According to DFT (r2SCAN), GaAlAsP (I212121, orthorhombic) has an atomic volume of 21.5 Å^3/atom.

At the HSE06@PBE level, a free-standing 2D crystal of zirconium dibromide (ZrBr2) shows an ionisation energy of 4.48 eV.

According to DFT-PBEsol, wurtzite aluminum phosphide (P63mc, hexagonal) has an atomic volume of 20.5 Å^3/atom.

According to PBE+D3(BJ), Mo4SSe7 (P3m1, trigonal) (-0.5% isotropic strain within the (0001) plane) has an effective mass of electrons of 0.57 m₀.

At the DFT-PBEsol level, a free-standing 2D crystal of aluminum monosulfide (AlS) (using the GaS cell parameters) (remark: without LO-TO splitting) shows an ω_max(Γ) of 492 cm-1.

At the HSE06@PBE level, yttrium tantalate (YTaO4) (P-4m2, tetragonal) shows a theoretical band gap Eg of 4.39 eV. In experiments on YTaO4 (P2/c), the optical gap is 5.1 eV (at an unstated temperature, from absorption and luminescence, on a powder).

According to PET-OMAD-S+D3(BJ) (machine-learned potential), Hf3TiS8 (P2/m, monoclinic) (+1.5% isotropic strain within the (001) plane) has an atomic volume of 19.8 Å^3/atom.

According to MACE-MPA-0 (machine-learned potential), CuMnP (P4/nmm, tetragonal) has a heat of formation of -0.22 eV atom⁻¹.

According to DFT-PBEsol, CuZn4As3 (P-6m2, hexagonal) has a heat of formation of 0.12 eV atom⁻¹.

At the PET-OMat-S (machine-learned potential) level, Ag3BiS3 (R3c) shows a min. optical phonon freq. at Γ (imag. as negative) of 17.74 cm-1.

According to DFT-PBE, IrCo2NiAl4 (Pmmm, orthorhombic) (-2.25% isotropic strain within the (001) plane) has a net magnetization of 0.06 μ_B/atom.

At the hybrid DFT (HSE06) level, In2GaAlS6 (P-6m2, hexagonal) shows a theoretical minimum direct energy gap of 1.421 eV.

At the DFT (r2SCAN) level, AgAu3InBi (P-6m2) shows a mean density of states in a window of roughly ±0.2 eV centred on EF of 0.356 states/eV per atom.

At the DFT-PBEsol level, a free-standing 2D crystal of AgGaSSe (using the InGaSSe cell parameters) (remark: doubtful) shows an electron work function of 4.97 eV.

According to WC, W2Mo2Se7Te (P3m1, trigonal) has an effective mass of electrons of 0.51 m₀.

At the PET-MAD-S 1.6 (machine-learned potential) level, δ3-molybdenum mononitride (+2.4% (0001) biaxial strain, out-of-plane dimension fixed) shows a strain energy Es of 20.21 meV/atom and a mean in-plane stress σ∥ (positive = tensile) of 12.94 GPa.

At the rev-vdW-DF2 level, Al2B3N4P (Cm, monoclinic) (at 1.5 gigapascals) shows a longest B–neighbour distance in the first coordination sphere of 1.406 Å and a relative volume variation of -2.210 %.

According to HSE06@PBE, a free-standing 2D crystal of Bi4SSe2Te3 has a theoretical band gap Eg of 1.31 eV.

At the DFT-PBEsol level, NiFe2 (Fm-3m, cubic) shows a mean density of states in a window of roughly ±0.2 eV centred on EF of 1.149 states/eV per atom, a spin polarisation near the Fermi level of -71.43 % and a largest single-site spin moment (m_max) of 2.723 Bohr magnetons.

According to PET-OMAD-S (machine-learned potential), YInN2 (Cmmm, orthorhombic) has a heat of formation of -0.86 eV atom⁻¹.

According to DFT-PBEsol, LiSbTe2 (Fd-3m, cubic) has a heat of formation of -0.45 eV atom⁻¹.

At the DFT-PBE level, a free-standing 2D crystal of ZrSnSe4 (uniaxially strained in-plane by +2.4%, normal to a shortest lattice vector) shows an electron work function of 5.91 eV.

At the SevenNet-0 (machine-learned potential) level, CuFeNi6 (Cmmm, orthorhombic) shows a min. optical phonon freq. at Γ (imag. as negative) of 106.4 cm-1.

According to RPBE, In2PAs (P3m1, trigonal) has an atomic volume of 29.1 Å^3/atom.